Experimentally, Sc (P63/mmc) has a = 3.309, c = 5.268 Å (α, 298 K). DFT-LDA gives hcp Sc [P63/mmc] an a of 3.231 Å and a c lattice constant of 4.984 Å. Measurements on Co2MnSn (Fm-3m) find a = 6 Å (L21, 298 K). r2SCAN+D3 gives cubic Co₂MnSn [No. 225] an a of 5.922 Å. Measurements on Tm2ZnS4 (Pnma) find a = 13.308, b = 7.769, c = 6.285 Å (diffraction, on the paper's own axes). optB88-vdW predicts that Tm2ZnS4 [Pnma] has an a of 13.330 Å, a cell length b of 7.755 Å and a c lattice constant of 6.288 Å. Experiment gives ZnFe2O4 (Fd-3m) a = 8.434 Å (spinel, powder, quenched from 1200 C, in ZnO/ZnFe2O4 mixture from natural sphalerite, XRD Rietveld). r2SCAN+U gives normal spinel zinc iron oxide an a of 8.449 Å. optB86b-vdW predicts that monoclinic KS₈Sb₅ [No. 7] has an a of 8.223 Å, a cell length b of 19.420 Å, a c lattice constant of 11.987 Å and an interaxial angle β of 131.54 deg. r2SCAN+rVV10 gives Heusler Ru₂SnTi an a of 6.234 Å. When VB2 (P6/mmm) is measured, a = 2.998, c = 3.055 Å (C32 (AlB2 type)). r²SCAN predicts that AlB2-type vanadium diboride has an a of 2.986 Å and a c lattice constant of 3.013 Å. Experimentally, MnCl2 (R-3m) has a = 3.711, c = 17.59 Å (scacchite, 298 K, X-ray diffraction). DFT-LDA predicts that CdCl2-type manganous chloride has an a of 3.542 Å and a c lattice constant of 17.047 Å. As measured, TmZn (Pm-3m) has a = 3.51 Å. r2SCAN+D3 gives cubic TmZn [No. 221] an a of 3.466 Å. Experimentally, LaTe3 (Cmcm) has a = 4.404, c = 4.421 Å (single crystal, synchrotron X-ray diffraction, on the paper's own axes). BEEF-vdW predicts that LaTe3 [Cmcm] has an a of 4.461 Å, a cell length b of 27.208 Å and a c lattice constant of 4.461 Å. PBE+D3 gives monoclinic O₁₂Rb₂Se₄Zn₃ [No. 14] an a of 14.240 Å, a cell length b of 7.079 Å, a c lattice constant of 14.701 Å and an interaxial angle β of 93.89 deg. Measurements on NaCl (Fm-3m) find a = 5.64 Å. r²SCAN predicts that halite (common salt) has an a of 5.606 Å.